With DFT (PBEsol), we obtain for a neutral gold interstitial in Au3In4 [C2/m, #12] (supercell size: 28 atoms) a density of states N(E) averaged over approximately EF ± 0.4 eV of 0.337 states/eV per atom. Calculations on the (010) surface plane of Rb4Au2O [C2/m, #12] (film 8.7 angstroms in thickness) with hybrid DFT (HSE06) yield a theoretical direct band gap of 1.908 eV. Calculations on a neutral Zr vacancy (site 1 of 2) in Zr6C5O [C2/m] (36-atom cell, from the pure elements) with hybrid DFT (HSE06) (remark: doubtful: it includes the strain energy of another functional's geometry) yield an E_f of 7.5 eV. Calculations on an antimony-for-tellurium substitution in ordered ZnS0.75Te0.25 [Amm2, #38] (1-in-4 replacement) with SOGGA (remark: doubtful) yield a total spin moment per cell of 0.258 μB and a largest local magnetic moment (spin contribution) of 0.050 μB. Calculations on a neutral calcium vacancy defect in CaPtPdAl2 [P4/nmm, #129] (40-atom cell, chemical potentials of the pure elements) with optB86b-vdW (remark: doubtful: it includes the strain energy of another functional's geometry) yield an E_f of 3.2 eV. Calculations on the (11-20) surface of LaZrNi2Ge2 [P-3m1] (4.2 Å film) with DFT (r2SCAN) yield a density of states N(E) averaged over approximately EF ± 0.2 eV of 0.917 states/eV per atom. With rev-vdW-DF2, we obtain for a hafnium-for-tantalum substitution (site 3 of 3) in Ta3TiVC5 [R3m, #160] (1-in-12 replacement) (remark: doubtful: the cells may differ in a second way, such as a distortion that only some of them made, so their differences needn't come from the stated change) a density of states N(E) averaged over approximately EF ± 0.4 eV of 0.337 states/eV per atom. With DFT (r2SCAN), we obtain for Bi substituting for Sn in Sc3SnO [C2/m] (1 in 6) a substitution energy E_sub of 0.7 eV. With PET-OMat-S (machine-learned potential), we obtain for MgMnBi2S4Cl2 [C2/m, #12] (remark: not the ground state) a V/N of 23 Å³/atom. With HISS, we obtain for delafossite silver indium oxide [R-3m, #166] a theoretical max. energy gap near EF of 2.529 eV and a theoretical HOMO-LUMO energy gap ΔEHL of 2.529 eV. In the lab, it shows a band gap of 1.92 eV (α, delafossite). Calculations on Ge4C [P-1, #2] with hybrid DFT (HSE06) yield a density of states N(E) averaged over approximately EF ± 0.4 eV of 0.032 states/eV per atom. With hybrid DFT (HSE06), we obtain for the (100) surface of La5InSe4 [I4/m] (9.7 Å film) a theoretical energy gap of 0.0 eV. With hybrid DFT (HSE06), we obtain for the (001) surface of CoCu2 [P2/m] (18.5 Å film) a work function Φ of 4.8 eV. With vdW-DF2, we obtain for the (11-20) surface plane of SrCaZn2Sn2 [P3m1, #156] (film 9.3 angstroms in thickness) (remark: doubtful: it includes the strain energy of another functional's geometry) a γ_surf of 0.7 J/m^2. Calculations on the (100) surface plane of MgMnSi [P4/nmm, #129] (film 3.8 angstroms in thickness) with HSEsol (remark: doubtful: the result may owe much to the strain of another method's geometry) yield a largest local magnetic moment (spin contribution) of 3.530 μB. Calculations on a zinc-for-platinum substitution in PtAg3 [Pm-3m, #221] (1-in-8 replacement) with HSEsol yield a density of states N(E) averaged over approximately EF ± 0.4 eV of 0.205 states/eV per atom. With HISS, we obtain for 3R-silver aluminium oxide a theoretical energy gap of 3.6 eV. In the lab, it shows an optical gap of 3.6 eV (powder, diffuse reflectance). Calculations on the (10-10) surface plane of Zr3Mn3Ge2Si [P-62m, #189] (film 17.0 angstroms in thickness) with hybrid DFT (HSE06) (remark: doubtful) yield a work function Φ of 3.5 eV. With evGW0@r²SCAN, we obtain for a neutral oxygen vacancy defect (site 5 of 8) in ordered Hf0.25Ti0.75O2 [Cm, #8] (supercell size: 36 atoms) a theoretical max. energy gap near EF of 2.132 eV. With DFT (PBEsol), we obtain for the (010) surface plane of MnFe4 [Fmmm, #69] (film 3.9 angstroms in thickness) (remark: doubtful) a work function Φ of 4.9 eV. Calculations on neutral interstitial hydrogen in Mg2CdZnO4 [Cm, #8] (32-atom cell, chemical potentials of the pure elements) with hybrid DFT (HSE06) (remark: doubtful: it includes the strain energy of another functional's geometry) yield an E_f of 1.3 eV. With DFT (r2SCAN), we obtain for TaIr8Al27 [Cm] (close pair) (remark: doubtful) a defect–defect interaction energy (negative if attractive) of 0.020 eV. With HSE06+D3(BJ), we obtain for a neutral tellurium vacancy defect in ordered NbSe1.5Te0.5 [P-6m2, #187] (36-atom cell, chemical potentials of the pure elements) (remark: doubtful: it includes the strain energy of another functional's geometry) an E_f of 1.6 eV. Calculations on the (10-10) surface plane of HfAgZn [P-62m, #189] (film 6.7 angstroms in thickness) with DFT (PBEsol) yield a mean nearest-neighbour distance of 2.751 Å, a z_max − z_min of the slab's atomic positions of 4.762 Å and a separation of the closest pair of atoms of 2.681 Å.